First-principles data

Crystal; Symmetry; System; Theory; Remark; Result; measured
As2 Ga4 N1 Sb1; I-42m; under 1.5 GPa pressure; r2SCAN meta-GGA; -; calculated smallest direct gap 0.721 eV; -
MgCdSi2P4; I-4; +2.4% biaxial strain in the (001) plane, other dimensions held; HISS; -; "calculated smallest direct gap 2.343 eV; energy relative to the unstrained cell 14.07 meV/atom; mean in-plane stress, positive in tension 4.299 GPa"; -
Al4 As4 B1 Sb1; Imm2; under 6 GPa pressure; r2SCAN meta-GGA; -; static dielectric constant 10.4; -
Al1 Ir1 Li2 O4; P2/m; biaxial ε∥ = +2%, (100) plane; DFT (PBEsol); without LO-TO splitting; highest zone-center phonon frequency 589 cm⁻¹; -
ordered TaSi0.5Ge0.5; Amm2; -; HSE06 hybrid DFT; doubtful: it includes the strain energy of another functional's geometry; formation energy -0.26 eV per atom; -
P1 Pd1 Y1; P63/mmc; -; HSE06 hybrid DFT; -; calculated band gap 0.00 eV; -
Al3 Ti1; Fmmm; -; BEEF-vdW; -; volume 15.8 Å³ per atom; -
ordered In0.25Al0.75P0.75Sb0.25; Pmm2; -; r2SCAN meta-GGA; -; formation energy -0.49 eV per atom; -
Al1 Nb1 Pt1; F-43m; -; PET-MAD-S 1.6 (machine-learned potential); -; bulk modulus 162 GPa; -
Al4 Nb5 Ti1 W2; I4mm; -; r2SCAN-L; -; formation energy -0.19 eV per atom; -
Au1 Nb2 Pt1; P4/mmm; -; PBEsol+DMFT; -; "largest lasting moment of a d shell in the paramagnet 0.101 μB; largest instantaneous moment of a d shell 1.738 μB; mass enhancement of the quasiparticles 1.094"; -
Ag1 Cl7 Cs1 Rb1; I-4m2; -; r2SCAN+D4; -; highest zone-centre vibration of the computed cell 355.6 cm⁻¹; -
In2 S1 Se3 Zn1; P1; -; PET-OMat-S (machine-learned potential); -; volume 27.6 Å³ per atom; -
ordered Rb0.8K0.2H; R-3m; -; DFT-LDA; -; formation energy -0.39 eV per atom; -
Hf1 Pt6 Sr3 Ti2; Cmmm; -; DFT (PBEsol); -; "density of states within about 0.4 eV of the Fermi level 0.628 states/eV per atom; shear modulus (Hill average) 37.94 GPa; Young's modulus (Hill average) 101.7 GPa; highest zone-centre vibration of the computed cell 251.4 cm⁻¹; energy of mixing from SrHfPt2 and SrTiPt2 in the P4/mmm structure 5.374 meV/atom; Poisson's ratio (Hill average) 0.340"; -
Au1 Ca1 Cu4; F-43m; -; r2SCAN meta-GGA; -; volume 14.8 Å³ per atom; -
As1 Ga4 N1 P1 Sb1; I-4; -; M06-SX; doubtful; hole mass (harmonic mean over directions) 0.312 m_e; -
Br3 Cs1 K2; Immm; -; SevenNet-l3i5 (machine-learned potential); -; "shear modulus (Hill average) 4.70 GPa; Young's modulus (Hill average) 12.44 GPa; energy relative to the P-3m1 structure 8.20 meV/atom; Poisson's ratio (Hill average) 0.324; longitudinal speed of sound in a polycrystal 2.473 km/s; transverse speed of sound in a polycrystal 1.262 km/s"; -
K1 S3 Sn1; P-1; biaxial ε∥ = -3%, (001) plane; RS-DDH; -; calculated smallest direct gap 3.064 eV; -
Al1 Cu3; Immm; with the lattice vectors of Au3Al; HISS; -; "density of states within about 0.2 eV of the Fermi level 0.268 states/eV per atom; mean Fermi velocity 11.01 10⁵ m/s"; -
Hf3 S2 Se1 Te3; R3; -; rev-vdW-DF2; without LO-TO splitting; highest zone-center phonon frequency 276 cm⁻¹; -
Ag1 Pd3 Zr2; P4mm; -; DFT-LDA; -; density of states within about 0.2 eV of the Fermi level 0.360 states/eV per atom; -
Cu1 La1 O1 S1; P4/nmm; -; DFT-LDA; doubtful: it includes the strain energy of another functional's geometry; formation energy -2.30 eV per atom; -
Mo1 P1; P63/mmc; -; DFT-LDA; -; volume 13.9 Å³ per atom; Mo1 P1 (P-6m2): volume 14.35 Å³/atom (diffraction)